DFT results

Task: estimate the DFT-PBEsol result for Al1 In1 N8 Y6 (C2/m, No. 12) (+0.75% uniaxial strain along [100]) (remark: without LO-TO splitting).
Answer: highest-frequency Γ mode without LO–TO splitting 599 cm^-1

Q: What does DFT-r2SCAN give for Ba1 O6 Sb2 (P-31m, No. 162) (+1.2% biaxial strain in the (0001) plane) (remark: without LO-TO splitting)?
A: The highest-frequency Γ mode without LO–TO splitting is 654 cm^-1.

Q: What does r2SCAN+D3(BJ) give for Mo3 Se8 W1 (P-6m2, No. 187) (+1.5% shear strain between [0001] and [11-20]) (remark: without LO-TO splitting)?
A: The highest-frequency Γ mode without LO–TO splitting is 357 cm^-1.

Q: What does DFT-PBE give for CaCl2-type PtO2 (+1.2% biaxial strain in the (001) plane) (remark: without LO-TO splitting)?
A: The highest-frequency Γ mode without LO–TO splitting is 650 cm^-1.
When unstrained PtO2 (α, P-3m1) is measured, the highest zone-centre phonon is 560 cm⁻¹ (Eg, highest of Raman-active modes only, Raman scattering).

Task: estimate the MACE-MPA-0+D3(BJ) (machine-learned potential) result for HfNiGe (F-43m) (-1% biaxial strain in the (001) plane) (remark: without LO-TO splitting).
Answer: highest-frequency Γ mode without LO–TO splitting 238 cm^-1

Q: What does DFT-PBE give for orthorhombic CaF2 (remark: without LO-TO splitting)?
A: The highest-frequency Γ mode without LO–TO splitting is 404 cm^-1.
Measurements on CaF2 (fluorite, Fm-3m) find a highest zone-centre phonon of 320 cm⁻¹ (Raman spectroscopy).

Q: What does PET-OMAD-S (machine-learned potential) give for wurtzite GaAs (+2.4% uniaxial strain along [11-20]) (remark: without LO-TO splitting)?
A: The highest-frequency Γ mode without LO–TO splitting is 252 cm^-1.
Measurements on GaAs (P63mc) find a highest zone-centre phonon of 267 cm⁻¹ (nanostructure, Raman scattering at room temperature).

Q: What does Tersoff (force field) give for Ge1 Si1 (Imm2, No. 44) (-2.25% biaxial strain in the (100) plane) (remark: without LO-TO splitting)?
A: The highest-frequency Γ mode without LO–TO splitting is 547 cm^-1.
As measured, Si0.5Ge0.5 (diamond-type random alloy, Fd-3m) has a highest zone-centre phonon of 490 cm⁻¹ (film, 300 K, Raman scattering).

Task: estimate the DFT-PBEsol result for Al1 O3 Sc1 (C2/m, No. 12) (+1.6% biaxial strain in the (001) plane, other dimensions held) (remark: without LO-TO splitting).
Answer: highest-frequency Γ mode without LO–TO splitting 753 cm^-1

Task: estimate the PBEsol+U result for Cd1 Mg3 Se6 Zn2 (P31m, No. 157) (remark: without LO-TO splitting).
Answer: highest-frequency Γ mode without LO–TO splitting 289 cm^-1

Task: estimate the MACE-MPA-0 (machine-learned potential) result for GaAlBSb3 (C2221) (remark: without LO-TO splitting).
Answer: highest-frequency Γ mode without LO–TO splitting 401 cm^-1

Q: What does PET-OMat-S (machine-learned potential) give for Co5 Ge2 Pd3 Si2 (Pmm2, No. 25) (remark: without LO-TO splitting)?
A: The highest-frequency Γ mode without LO–TO splitting is 434 cm^-1.

Q: What does DFT-PBE give for C2Si (P3m1) (-2.4% biaxial strain in the (0001) plane) (remark: without LO-TO splitting)?
A: The highest-frequency Γ mode without LO–TO splitting is 1119 cm^-1.

Q: What does DFT-PBE give for Sn2SSe (R-3m) (remark: without LO-TO splitting)?
A: The highest-frequency Γ mode without LO–TO splitting is 180 cm^-1.

Task: estimate the DFT-PBEsol result for Ga2AlPAs2 (I-4m2) (-3.6% biaxial strain in the (100) plane) (remark: without LO-TO splitting).
Answer: highest-frequency Γ mode without LO–TO splitting 402 cm^-1

Q: What does PBE+D3(BJ) give for Nb1 S2 (P-3m1, No. 164) (+1% biaxial strain in the (0001) plane) (remark: without LO-TO splitting)?
A: The highest-frequency Γ mode without LO–TO splitting is 398 cm^-1.
Experiment gives unstrained Nb1 S2 (3-layer polytype, R3m) a highest zone-centre phonon of 450 cm⁻¹ (Raman spectroscopy).